According to r2SCAN+rVV10, rhombohedral ScCl3 [R-3, No. 148] has a net spin moment of 0.00 Bohr magnetons per atom.
At the PBE level, tetragonal NiSc2Sb2 [I-42d, No. 122] shows a theoretical energy gap of 0.00 eV.
According to HSE06, orthorhombic BaGeO3 [Cmc21, No. 36] has an enthalpy of formation of -2.34 eV/atom.
At the PBE level, cubic Ru7Nb9 [Pm-3m, No. 221] shows an enthalpy of formation of -0.20 eV/atom.
According to r2SCAN, cubic Cs2LuReC6N6 [Fm-3m, No. 225] has a net spin moment of 0.00 Bohr magnetons per atom.
At the r2SCAN level, tetragonal Al2EuH8 [I-4, No. 82] shows a ρ of 2.55 g cm⁻³, an energy relative to competing phases of 53 meV atom⁻¹ and a cohesive energy (E_coh) of 2.78 eV/atom.
According to r2SCAN, triclinic KSi3AsSe5 [P1, No. 1] has an enthalpy of formation of -0.60 eV/atom.
According to r2SCAN+U, monoclinic MnAsF8 [C2, No. 5] has a net spin moment of 0.00 Bohr magnetons per atom.
At the HSE06 level, double perovskite LuBa2SbO6 shows a theoretical lowest direct bandgap of 5.41 eV.
At the HSEsol level, SrGeB2Se6 [P1] shows a theoretical lowest direct bandgap of 2.72 eV, a ρ of 4.97 g cm⁻³ and an energy relative to competing phases of 8 meV atom⁻¹.
According to r2SCAN+rVV10, rhombohedral CdCN2 [R-3m, No. 166] has a net spin moment of 0.00 Bohr magnetons per atom.
At the r2SCAN level, cubic Mg3Lu [Fm-3m, No. 225] shows an enthalpy of formation of -0.03 eV/atom.
According to r2SCAN, tetragonal AuSrF [P4/nmm, No. 129] has a net spin moment of 0.00 Bohr magnetons per atom.
According to r2SCAN, RbTh2Se6 [Immm] has a volume of 30.1 Å³/atom.
According to r2SCAN, orthorhombic Ru2BP [Pmn21, No. 31] has a volume of 11.7 Å³/atom.
According to r2SCAN0, RbLi4F5 [I-4] has a theoretical lowest direct bandgap of 10.38 eV, a ρ of 2.95 g cm⁻³ and an energy relative to competing phases of 90 meV atom⁻¹.
At the PBE level, cubic Zn3Li2S4 [P-43m, No. 215] shows an enthalpy of formation of -0.97 eV/atom.
At the PBE level, orthorhombic PtTbGe [Pnma, No. 62] shows a modulus of rigidity of 52.6 GPa and a Young's modulus of elasticity of 138 GPa.
According to r2SCAN, tetragonal AlSr2BaO4F [I4/mcm, No. 140] has an enthalpy of formation of -3.36 eV/atom.
According to DD-r2SCANH with spin-orbit coupling, triclinic Lu10O23Se4 [P1, No. 1] has a theoretical energy gap of 6.38 eV.
According to r2SCAN, lautite (CuAsS) [Pnma] has a volume of 19.2 Å³/atom. In the lab, it shows a volume of 19.35 Å³/atom (298 K, diffraction).
At the HSE06 level, tetragonal Au2Cs3Br [P4/mmm, No. 123] shows a theoretical lowest direct bandgap of 2.49 eV.
At the r2SCAN level, Na6PdI8 [Fm-3m] shows a volume of 34.9 Å³/atom.
At the PBE level, ScTiGa [P63/mmc] shows a net spin moment of 0.00 Bohr magnetons per atom.